First-principles data

Formula & Symmetry & Case & Functional & Remark & Result & measured \\
\hline
lithium zinc vanadate & R3 & - & r²SCAN+U & - & bulk modulus 74 GPa & - \\
SiO$_2$ & I$\bar{4}$2d & interstitial C & r2SCAN & with one O atom pushed out of its site & volume that one added C atom takes up 18.1 Å³ & - \\
Cd$_2$SnSiAs$_4$ & I$\bar{4}$ & Bi-on-Sn substitution & r²SCAN+rVV10, against HSE06's band edges & - & defect's donor level, below the conduction-band bottom 0.32 eV; defect's deepest level, from the nearer band edge 0.32 eV; peak of the defect's emission 0.49 eV; defect's classical barrier to capture 0.58 eV & - \\
TlPO$_3$ & P$\bar{4}$2$_1$c & - & r2SCAN & - & electronic permittivity by r2SCAN 3.30 & - \\
KNaO & P4/nmm & (102) surface plane & r2SCAN & - & surface energy 0.46 J/m2 & - \\
Ba$_2$Si$_3$O$_8$ & P2$_1$ & - & r2SCAN & - & magnetic moment 0.00 μB/atom & - \\
AgHg$_2$BS$_4$ & I$\bar{4}$2m & - & r2SCAN & - & magnetic moment 0.00 μB/atom & - \\
LiGe3P3 & Pbam & - & r2SCAN & - & formation energy -0.22 eV/atom & - \\
Zr$_4$PdGa & P4/mcc & (111) surface plane & r2SCAN & - & work function 3.78 eV & - \\
Y$_{16}$Mo$_{15}$O$_{48}$Se & P$\bar{1}$ & (010) surface plane & r²SCAN+U & - & surface energy 1.31 J/m2 & - \\
Pt$_3$Cu$_2$ & R$\bar{3}$m & (0001) surface plane & the study of adsorption in HSE06 (starting from r²SCAN's structures) & - & adsorption energy of H by HSE06 -0.40 eV; adsorption energy of CO by HSE06 -1.233 eV; adsorption energy of H less that of CO by HSE06 0.84 eV & - \\
CaAgBi$_2$ & P4/nmm & - & r²SCAN+rVV10 & - & volume 26.7 Å³/atom & - \\
L12 Fe$_3$Ni & Pm$\bar{3}$m & - & r2SCAN & - & magnetic moment 2.29 μB/atom & - \\
Cu$_2$B$_2$SeS$_3$ & C2 & - & r²SCAN+rVV10 & - & formation energy -0.39 eV/atom & - \\
chalcopyrite AgGaTe$_2$ & - & - & HSE06 & - & bulk modulus in HSE06 45 GPa; shear modulus in HSE06 18 GPa; Young's modulus in HSE06 49 GPa & bulk modulus = 41.21 GPa (powder) \\
Heusler Ru2TaGa & Fm-3m & - & r²SCAN+rVV10 & - & formation energy -0.66 eV/atom & - \\
TiCuGe & Pnma & (001) surface & r2SCAN & - & surface energy 1.78 J/m2 & - \\
Zr5Sb3N & P63/mcm & (10-12) surface & r2SCAN & - & surface energy 1.18 J/m2 & - \\
Na$_2$SnTeO$_6$ & P2$_1$/c & - & r2SCAN & - & density 5.67 g/cm³; energy above competing phases 45 meV/atom; cohesive energy 4.11 eV/atom & - \\
Cu$_2$CdSiTe$_4$ & Pmn2$_1$ & - & r²SCAN+rVV10 & - & shear modulus 24 GPa; Young's modulus 62 GPa & - \\
Y5P4S & I4/m & - & r²SCAN+rVV10 & - & magnetic moment 0.00 μB/atom & - \\
TiPd$_2$Al$_3$ & P4/mmm & (110) surface plane & the study of adsorption in HSE06+D4 (starting from r²SCAN's structures) & - & adsorption energy of Cl by HSE06+D4 -1.748 eV & - \\
Zr$_2$TiGaC$_2$ & P6$_3$/mmc & - & r2SCAN & - & magnetic moment 0.00 μB/atom & - \\
AsN$_9$ & P2$_1$/c & - & r²SCAN+rVV10 & - & density 2.45 g/cm³; energy above competing phases 672 meV/atom; cohesive energy 3.99 eV/atom & - \\
TlSe-type TlInS2 & I4/mcm & - & a fit to the RPA's screening (on r²SCAN's bands) & - & inverse range of the screening 1.21 Å⁻¹ & - \\
RuIrO$_4$ & Cmmm & (111) surface plane & r2SCAN & - & work function 5.33 eV & - \\
Hf$_{16}$Al$_{24}$C$_{33}$ & P3m1 & nonmagnetic calculation & r2SCAN & - & theoretical band gap 0.00 eV & - \\
Ba$_2$Hf$_3$O$_8$ & C2/m & - & r2SCAN & - & volume 16.4 Å³/atom & - \\
Tb$_3$GaS$_2$ & Immm & - & HSE06 & 4f levels left out & theoretical band gap 0.00 eV & - \\
CaGeSe$_2$ & Pnma & - & HSE06 & - & theoretical band gap 1.65 eV & - \\
Zr2CBi2 & R-3m & - & r²SCAN+rVV10 & - & magnetic moment 0.00 μB/atom & - \\
CaTh$_3$N$_4$ & P6$_3$/mmc & (0001) surface plane & r2SCAN & - & surface energy 1.21 J/m2 & - \\